First-principles data

Calculations on the (100) surface of Pt4Si (P4/nmm) (5.9 Å film) with SevenNet-0 (machine-learned potential) yield a γ_surf of 1.68 J m-2.
Calculations on the (110) facet of CrMnRuSb (F-43m) (6.5 Å thick film) with DFT-PBEsol (remark: doubtful: the cells may be in different spin or electronic states, so their differences needn't come from the stated change) yield a γ_surf of 2.16 J m-2.
With DFT-PBEsol, we obtain for Ag2TeS3 (Cc) an average volume per atom of 21.8 A^3/atom. When Ag2TeS3 (Cc) is measured, the volume is 22.90 Å³/atom (diffraction).
With HLE17, we obtain for the neutral O self-interstitial in FrLiWO4 (I-4) (28-atom supercell) a net magnetic moment of the simulation cell (spin only) of 2 μB and a max. atomic spin moment ms of 1.559 μB.
Calculations on substitutional Li on the Cu site in Cu3Zn (Pm-3m) (1 out of 24) with DFT-PBEsol yield a density of states within about 0.4 eV of the Fermi energy of 0.279 states/eV per atom.
With AM05, we obtain for a neutral Al antisite on the Mg site (next to 2 Cu and 10 Mg) in Mg14CuAl (P-6m2) (48-atom supercell, elemental reference states) (remark: doubtful: it includes the strain energy of another functional's geometry) an E_form of 0.21 eV.
Calculations on substitutional Si on the C site in calcite calcium carbonate (1 out of 8) with DFT-PBEsol yield a calculated maximum gap around the Fermi energy of 4.386 eV and a calculated HOMO-LUMO gap of 4.386 eV.
Calculations on the (001) facet of Sc2Mo2C3 (C2/m) (10.3 Å thick film) with DFT (LDA) (remark: doubtful: it includes the strain energy of another functional's geometry) yield a γ_surf of 2.43 J m-2.
With DFT-PBEsol, we obtain for a film, in (001) orientation, of VW (≈9-Å-thick layer, film plane {110} in the underlying cubic frame, outermost V exchanged for Cr) an average nearest-neighbor distance ⟨dNN⟩ of 2.550 Å, a height difference Δz between the highest and lowest atoms of 6.325 Å and a dNN between a substituted site and the rest of the film of 2.506 Å.
Calculations on Ta2NbVS10 (Pm) with r²SCAN+D3(BJ) yield an electron effective mass of 1.11 m0.
Calculations on a neutral S antisite on the Se site (site 3 of 3) in Ga8Se3S5 (P3m1) (48-atom supercell, elemental reference states) with r²SCAN+D3(BJ) yield an E_form of -0.38 eV.
Calculations on the (0001) facet of Ta3Mo4 (R-3m) (13.0 Å thick film) with DFT-PBEsol yield a workfunction of 4.03 eV.